Calculated properties

YCuS$_2$ (011) surface (#62) by r2SCAN+rVV10 (remark: perhaps lowered by a distortion) -> surface energy per unit area 0.7 J m⁻²
YAgSe (#62) by hybrid DFT (HSE06) -> theoretical band-gap energy 0.0 eV
RbCuO (#139) by DFT (r2SCAN) -> volume 22 A^3/atom [measured: volume = 22.04 Å³/atom (diffraction)]
Ba$_3$Nb$_2$VO$_9$ (#164) by DFT (r2SCAN) -> theoretical band-gap energy 0.4 eV
AgCuSn$_5$Te$_7$ (#1) by DFT (r2SCAN) -> total magnetic moment per atom 0.0 μB per atom
Ta$_2$CH (0001) surface (#156) by DFT (r2SCAN) -> surface energy per unit area 2.0 J m⁻²
Cs$_2$Ba$_2$SrO$_4$ (#166) by r2SCAN+rVV10 -> total magnetic moment per atom 0.0 μB per atom
Hf$_6$Ta$_3$Sn$_4$C$_6$ (#164) by DFT (LDA) -> bulk modulus B$_0$ 170 GPa
β-HfNBr (R-3m), C on N's site by the study of a defect (r2SCAN+rVV10, along one configuration coordinate) -> room-temperature linewidth of the acceptor emission band 0.45 eV, Huang–Rhys parameter S of the defect center 10.7
SrNi$_4$O$_8$ (#166) by r2SCAN+U -> elongation of the Wulff shape 1, equilibrium crystal shape (ECS) flatness 1.17, average surface energy of the equilibrium crystal shape 0.86 J m⁻², energy of formation for a particle 5 nanometres in size -1.164 eV atom⁻¹
K$_2$Y$_3$BO$_4$N$_2$ (#166) by an estimate of Ce³⁺'s light (PBEsol ΔSCF and a learned potential's force constants) -> estimated ΔE$_{Stokes}$(Ce³⁺) 0.21 eV, estimated PL linewidth of each Ce(III) doublet component at T = 300 K 197 meV
Ba$_6$Mg$_{23}$ (331) surface (#225) by DFT (PBEsol) -> surface energy per unit area 0.7 J m⁻²
TlInO$_2$ (0001) surface (#166) by DFT (r2SCAN) -> ionisation energy 5.1 eV
WRu2Zn (Fm-3m) by DFT (PBEsol) -> bulk modulus B$_0$ 286 GPa
Yb$_6$Nb$_{13}$C$_{18}$ (#148) by DFT (r2SCAN) -> shear modulus 165 GPa, tensile modulus 401 GPa
CaZr2N3 (P-3m1), (01-13) surface by DFT (r2SCAN) -> electron work function 2.2 eV
KYTi2O6 (P4/mmm) by a learned potential, on a structure that the potential relaxed and DFT didn't -> MLIP-relaxed volume (no DFT relaxation) 14.40 A^3/atom, energy of formation ΔE$_f$ from a machine-learned interatomic potential at the geometry optimized with that potential rather than DFT -3.314 eV atom⁻¹, energy relative to competing phases from a machine-learning potential, on a geometry optimized with the potential but not with DFT 17 meV/atom
YNi$_3$Al$_4$O$_{12}$ (#204) by DFT (r2SCAN) -> shear modulus 145 GPa, tensile modulus 361 GPa
V$_3$(PO$_4$)$_2$ (#14), neutral vanadium vacancy, V-rich by r2SCAN+U -> defect formation enthalpy ΔH$_f$ 1.7 eV
Li$_2$Co$_{12}$Ni$_7$ (#156) by r2SCAN, for its lowest face -> surface energy γ 0.72 J m⁻², electron work function 3.23 eV
CoRhGe$_2$ (#31) by DFT (LDA) -> theoretical band-gap energy 0.0 eV
Bi$_2$Si$_3$O$_9$ (#176) by DFT (r2SCAN) -> bulk modulus B$_0$ 58 GPa
ScMn$_{31}$Si$_8$B$_{12}$ (#6) by DFT (r2SCAN) (remark: the magnetic order is undecided) -> maximum on-site magnetic moment 3.08 Bohr magnetons, volume magnetization μ$_{0M}$ 1.73 T, Fermi-level spin polarization magnitude 14 %, E(lowest non-FM order) − E(FM) 2 meV per magnetic atom
Na$_3$CaBiO$_5$ (#12) by hybrid DFT (HSE06) -> theoretical minimum direct energy gap 3.13 eV, theoretical E$_{gap}$ with SO coupling 3.08 eV